Simulation summary

formula  space group  case  functional  remark  theoretical energy gap [eV]  experimental value
Cu2ZnSnS4  I-4  -1.6% biaxial strain in the (001) plane  PBEsol  -  0.17  -
TiVCo₂Si₂  Pmn2₁  (001)-plane biaxial strain: -0.75%  PBE  -  0.00  -
Sc₃In₂AlN₆  P3m1  (0001)-plane biaxial strain: -0.75%  PBEsol  -  0.52  -
CdSnGe2O4  P4mm  -  HSE06@PBE  doubtful: the step to a band edge, which was taken from another method's bands, may not hold here  0.29  -
BaAl2SnO6  P4/mmm  -  rSCAN  -  0.00  -
Si₄GeSn₃  Cm  -  LDA  -  0.00  -
S  P3₁21  -  HSE06  -  2.93  S (orthorhombic, Fddd): band gap = 2.6 eV
Sc₄GeAlC₂  P6̄m2  [0001] axis strained uniaxially by -1.5%  PBE  -  0.00  -
Sb₂Si₃O₉  P6₃/m  -  PBE+D3(BJ)  -  4.08  -
ζ-Nb₂O₅  -  [010] axis strained uniaxially by +0.8%  HSE06+D3(BJ)  -  4.05  Nb2O5 (phase not stated): band gap = 3.4 eV (n-type)
bcc In  -  [111] axis strained uniaxially by +1%  PBEsol  -  0.00  unstrained In (I4/mmm): band gap = 0 eV (a metal, no gap)
3C-SiC  F4̄3m  under +1.5% shear between [001] and [110]  HSE06@PBE  -  2.21  unstrained SiC (3C, F-43m): band gap = 2.2 eV (bulk)
h-BN  -  +1.5% (0001) biaxial strain, out-of-plane dimension fixed  LDA  -  3.26  unstrained BN (hexagonal, P63/mmc): band gap = 6.4 eV (approximate)
PbGeSi₂O₈  P3  -  revTPSS  -  2.12  -
Nb₃Zr₂N₅  R3̄m  -  PBEsol  -  0.00  -
InAlO₃  R3c  (0001)-plane biaxial strain: -1%  GLLB-SC  -  4.72  -